Calculated properties

crystal  space group  system  functional  remark  refractive index n  birefringence Δn  observed
AgGaTe2 (silver gallium telluride)  I-42d  lattice parameters and atomic positions from r2SCAN+rVV10  r2SCAN+rVV10 with independent particles and HSE06's gap  at long wavelengths  3.04  0.00355  refractive index = 3.3 (chalcopyrite), size of the birefringence = 0.038 (at 1300 nm)
CdCl2-type NiCl2  R-3m  on the r2SCAN+U+rVV10 structure  r2SCAN+U+rVV10 with independent particles and r2SCAN+U+rVV10's gap, at 589 nm  -  2.08  0.0938  -
brucite magnesium hydroxide  -  -  revPBE  of the electrons alone, at long wavelengths  1.51  0.0267  refractive index = 1.58 (brucite, at 589 nm), size of the birefringence = 0.02 (brucite, single crystal, at 589 nm)
CaC2-type barium peroxide  -  -  HSE  of the electrons alone, at long wavelengths  1.79  0.0629  refractive index = 1.85 (at 589 nm, greatest principal value)
scheelite-type CaMoO4  I41/a  -  RPBE  of the electrons alone, at long wavelengths  1.92  0.00356  refractive index = 1.974 (powellite, tetragonal, at 589 nm), size of the birefringence = 0.011 (powellite, at 589 nm)
α-bismuth triborate  -  -  GGA-PBEsol  of the electrons alone, at long wavelengths  1.87  0.195  refractive index = 1.784 (single crystal, at 1064 nm, middle principal value, 298 K)
Ag6Mo10O33  P-1  -  HSE06+D3  of the electrons alone, at long wavelengths  2.07  0.131  -
scheelite-type potassium periodate  -  -  r2SCAN+D3  of the electrons alone, at long wavelengths  1.64  0.0330  refractive index = 1.6205 (tetragonal, at 589 nm)
zinc-blende InP  F-43m  -  HSE06+D3  of the electrons alone, at long wavelengths  2.98  0.000  refractive index = 3.22 (at 1239 nm)
langasite-type STGS  -  -  BLYP  of the electrons alone, at long wavelengths  1.84  0.0685  -
aragonite CaCO3  Pnma  -  HSE  of the electrons alone, at long wavelengths  1.62  0.147  refractive index = 1.63 (aragonite, at 589 nm, mean of principal indices), size of the birefringence = 0.155 (aragonite, at 589 nm, gamma minus alpha)
InBr (indium(I) bromide)  Cmcm  -  r2SCAN0  of the electrons alone, at long wavelengths  2.45  0.218  -
marshite (copper(I) iodide)  -  lattice parameters and atomic positions from r2SCAN+rVV10  r2SCAN+rVV10 with independent particles and HSE06's gap, at 589 nm  -  2.42  0.000  refractive index = 2.392 (zincblende, at 532 nm)
InI (indium(I) iodide)  Cmcm  -  r²SCAN  of the electrons alone, at long wavelengths  2.86  0.185  -
rock-salt strontium sulfide  Fm-3m  -  r²SCAN  of the electrons alone, at long wavelengths  2.07  0.000  refractive index = 2.11 (at 590 nm)
double perovskite lanthanum magnesium titanate  -  -  r2SCANh  of the electrons alone, at long wavelengths  2.13  0.0315  -